Ba6SiGeO10 [I-42m, tetragonal] by rigid-ion Morse (force field) -> bulk modulus B0 61 GPa
Ti2CSi [Imm2, orthorhombic] by PET-OMAD-S (machine-learned potential) -> bulk modulus B0 187 GPa
zinc-blende ZnS [F-43m] by PBE -> bulk modulus B0 70 GPa [expt.: bulk modulus 76.9 GPa (zincblende, experimental value quoted from literature)]
MgCd3ZnTe5 [R3m] by PBEsol -> bulk modulus B0 42 GPa
NaK3Te2O6 [P-3, trigonal] by MACE-MPA-0 (machine-learned potential) -> bulk modulus B0 27 GPa
B1 silver chloride by PBE -> bulk modulus B0 42 GPa [expt.: bulk modulus 44.1 GPa]
Cd3Hg2Se2Te3 [R3m] by PET-OMat-S (machine-learned potential) -> bulk modulus B0 37 GPa
PbHgTi4C2 [P-6m2, hexagonal] by PBEsol -> bulk modulus B0 140 GPa